DFT results

Mo2FeBi3O12 (#15) by PBE+D3 (remark: D3 may have made this false) -> cell volume per atom 14 Å³/atom
delta-Ni2Si by optB88-vdW -> lattice parameter a 5.090 Å, unit-cell edge length b 3.722 Å, c-axis length 7.042 Å; vs measured: a = 4.992 Å (orthorhombic Pnma, Pnma setting, diffraction, on the paper's own axes)
MgO (Fm-3m) by GGA-PBEsol -> Γ-point TO mode frequency 387 cm-1; vs measured: zone-centre TO phonon 400 cm⁻¹ (NaCl type, infrared reflectivity oscillator fit)
Sn2P2Se6 (#14), on the r2SCAN+rVV10 structure by r²SCAN0 -> calculated direct gap Eg^dir 2.69 eV; vs measured: band gap 1.73 eV (single crystal)
Sn2ZnK2Se6 (#130) by BEEF-vdW -> cell volume per atom 33 Å³/atom; vs measured: volume 29.55 Å³/atom (293 K, diffraction)
B1 KCl by r²SCAN-L (remark: without LO-TO splitting) -> ω_max(Γ) 149 cm-1; vs measured: highest zone-centre phonon 145.4 cm⁻¹
monoclinic Al13Fe4 by r²SCAN -> lattice parameter a 15.308 Å, unit-cell edge length b 7.995 Å, c-axis length 12.310 Å, β 107.77 degrees; vs measured: a = 15.495, b = 8.084, c = 12.491 Å (monoclinic, powder XRD, on the paper's own axes)
alpha-Mg3Sb2 by r²SCAN+D3 -> formation energy -0.5 eV/atom; vs measured: formation enthalpy -240 kJ/mol (298 K, thermochemical tables)
ZnAs2 (P21/c), on the r2SCAN structure by an optimally tuned hybrid with spin-orbit coupling -> calculated direct gap Eg^dir 0.95 eV; vs measured: band gap 0.92 eV
pyrite-type NiSe2 (#205) by PBE+D3 (remark: D3 may have made this false) -> net spin moment 0.0 μB per atom
tetragonal ADA (NH6AsO4) by BEEF-vdW -> lattice parameter a 7.666 Å, c-axis length 8.135 Å; vs measured: a = 7.7, c = 7.716 Å (tetragonal, paraelectric, 293 K)
Nb2Co4O9 (#165) by r²SCAN+D3 (remark: D3 may have made this false) -> cell volume per atom 11 Å³/atom; vs measured: volume 10.96 Å³/atom (diffraction)
Tl2TeBr6 (#128) by rVV10 -> formation energy -0.6 eV/atom
Al2Be3Si6O18 (#192) by PBE0 (remark: of the electrons alone, at long wavelengths) -> refractive index (RI) 1.55, birefringence Δn 0.00287; vs measured: refractive index 1.575 (beryl, single crystal, at 589 nm, mean index, emerald variety), size of the birefringence 0.003 (at 589 nm, optically negative, refractometer)
Fe2SrAs2 (#139) by r²SCANh -> calculated energy band gap 0.3 eV
TiB (#62) by LDA -> net spin moment 0.0 μB per atom